Calculated properties

Compound & Symmetry & Method & Remark & Result & measured \\
\hline
Ga₂CoMg & P4̄2₁m & PBE & - & mass density 5.38 g cm⁻³; signed distance to the hull of all other phases (positive above) 34 meV per atom; cohesive energy of the solid 3.18 eV per atom & - \\
CsTaS3 & P63mc & DD-r²SCANH with spin-orbit coupling & - & theoretical VBM–CBM gap 1.5 eV & - \\
PbFCl-type EuBrF & P4/nmm & r²SCAN & - & ΔHf -3.3 eV per atom & - \\
NaTc2As2 & I4/mmm & r²SCAN & the magnetic order is undecided & maximum local moment m_max 0.52 Bohr magnetons; volume magnetization μ0M 0.00 T; abs(P(EF)) 0.0 %; E(lowest non-FM order) − E(FM) -1 meV per magnetic atom & - \\
NbKF₆ & Cmcm & PBE & - & net magnetization 0.0 μ_B/atom & - \\
MoSmO₃ & Pnma & r²SCAN+U & - & mass density 7.62 g cm⁻³; signed distance to the hull of all other phases (positive above) -47 meV per atom & - \\
CrAlO₄ & Cmcm & r²SCAN+U & - & ΔHf -2.3 eV per atom & - \\
TcLi₂Br₆ & C2/m & r²SCAN+rVV10 & - & ΔHf -1.1 eV per atom & - \\
BaCaC₂O₆ & R3m & r²SCAN & - & average volume per atom 13 Å^3/atom & BaCaC2O6 (P21): volume 13.45 Å³/atom (diffraction) \\
Fr₂LiIrC₆N₆ & Fm3̄m & r²SCAN+rVV10 & - & net magnetization 0.0 μ_B/atom & - \\
Ag₂Cs₃O₄ & Cmcm & r²SCAN+rVV10 & - & net magnetization 0.0 μ_B/atom & - \\
NdBaAgTe₃ & Cmcm & PBE & 4f moments left out & net magnetization 0.0 μ_B/atom & - \\